First-principles data

r2SCAN meta-GGA run on FeNi4PdSb (P4/mmm) finished: calculated electronic band gap = 0.00 eV
SCAN run on Y2C electride (R-3m, No. 166), +1.5% biaxial strain in the (10-10) plane finished: calculated electronic band gap = 0.00 eV [lab value: unstrained Y2C (R-3m): band gap = 0 eV (metallic, no gap)]
DD-r2SCANH+SOC run on Sc3Ga2Al2N7 (R3m, No. 160) finished: calculated electronic band gap = 1.97 eV
GAM run on SrAu3Pb (P4/nmm, No. 129), on the lattice of SrAu3Ge finished: calculated electronic band gap = 0.00 eV
HSE06 hybrid DFT run on ordered AgCuAl0.5In0.5GaSe2Te2 (C2, No. 5), -1% biaxial strain in the (100) plane finished: calculated electronic band gap = 1.20 eV
DFT (PBEsol) run on Mn3Pt (P-4m2, No. 115), -1.6% uniaxial strain along [100] finished: calculated electronic band gap = 0.00 eV [lab value: unstrained Mn3Pt (cubic L1_2, Pm-3m): band gap = 0 eV (metallic, no gap)]
GW (G0W0@HSE06) run on ordered SnS0.5Se1.5 (Cm, No. 8) finished: calculated electronic band gap = 3.16 eV
DFT (PBEsol) run on Bi2S3O10 (C2/c, No. 15) finished: calculated electronic band gap = 3.52 eV
r2SCAN meta-GGA run on HfZr3CN2 (Imm2) finished: calculated electronic band gap = 0.00 eV
HSE06 hybrid DFT run on CaIrO3-type Al2O3 (Cmcm, No. 63), at 3 GPa finished: calculated electronic band gap = 6.68 eV [lab value: Al2O3 (R-3c) at ambient pressure: band gap = 8.8 eV]
r2SCAN meta-GGA run on BaLaFe2O6 (P4/mmm, No. 123) finished: calculated electronic band gap = 0.00 eV
DD-r2SCANH run on ordered SrSe0.5Te0.5 (P4/nmm, No. 129) finished: calculated electronic band gap = 3.16 eV
MS-B86bl run on ordered Sn1.5Si1.5Pb (P3m1, No. 156) finished: calculated electronic band gap = 0.00 eV
rMS-RPBEl run on YbNiIn2 (Cmcm, No. 63) (remark: 4f levels left out) finished: calculated electronic band gap = 0.00 eV
HSE06 hybrid DFT run on AgAuSn (F-43m, No. 216) finished: calculated electronic band gap = 0.00 eV
DFT (PBEsol) run on SrAg2GeS2Se2 (P1, No. 1), -3% biaxial strain in the (010) plane (remark: doubtful: the gap is so narrow that the bands may be crossed or inverted) finished: calculated electronic band gap = 0.12 eV
HSE06 hybrid DFT run on ordered MgHf0.5Zr0.5N2 (P2/m, No. 10) finished: calculated electronic band gap = 2.12 eV
HSE06 hybrid DFT run on In3Ga4Sb4As3 (R3m), +3.6% biaxial strain in the (0001) plane finished: calculated electronic band gap = 0.00 eV
HSE06 hybrid DFT run on zincblende InN, at 5 GPa finished: calculated electronic band gap = 0.66 eV [lab value: InN (zincblende, F-43m) at ambient pressure: band gap = 0.61 eV (direct)]
DD-RSH-CAM run on C2H6N4Se2 (P2_1/c, No. 14) finished: calculated electronic band gap = 3.04 eV
HSE06 hybrid DFT run on SrCaLa2Ag2Se6 (Pm), on the lattice of SrCaLa2Ag2Te6 finished: calculated electronic band gap = 2.15 eV
DD-r2SCANH run on LaLiF4 (P4/mmm, No. 123) finished: calculated electronic band gap = 11.76 eV
r2SCAN+D3(BJ) run on BiSbSe2Te (P3m1, No. 156) finished: calculated electronic band gap = 0.69 eV [lab value: BiSbSe2Te (alloy, R-3m): band gap = 0.16 eV (300 K, onset of infrared transmittance)]
r2SCAN meta-GGA run on Sn2Te2Se (Cmc2_1, No. 36) finished: calculated electronic band gap = 0.00 eV
HSE06 hybrid DFT run on tetragonal BaO2 (I4/mmm, No. 139) finished: calculated electronic band gap = 3.80 eV
r2SCAN meta-GGA run on ordered Ta0.25Nb0.75O2F (Pmm2, No. 25) finished: calculated electronic band gap = 2.39 eV
DFT (PBEsol) run on LaMnGe (Pmmn, No. 59), spins up-up-down-down finished: calculated electronic band gap = 0.00 eV
rSCAN run on RbFeGaF6 (P312), +3.6% shear strain between [0001] and [1-100] (remark: doubtful: the cells may be in different spin or electronic states, so their differences needn't come from the stated change) finished: calculated electronic band gap = 1.20 eV
SCAN0 run on InCuS (Pnma, No. 62) (remark: doubtful) finished: calculated electronic band gap = 1.28 eV
evGW0@r2SCAN run on B-Ta2O5, +1.5% biaxial strain in the (001) plane finished: calculated electronic band gap = 4.79 eV [lab value: unstrained Ta2O5 (phase not stated): band gap = 3.9 eV]
HSEsol run on Ti3SiB (Cmcm), at 4 GPa finished: calculated electronic band gap = 0.00 eV
vdW-DF-C09 run on CuSn2 (Fm-3m), on the lattice of IrSn2 finished: calculated electronic band gap = 0.00 eV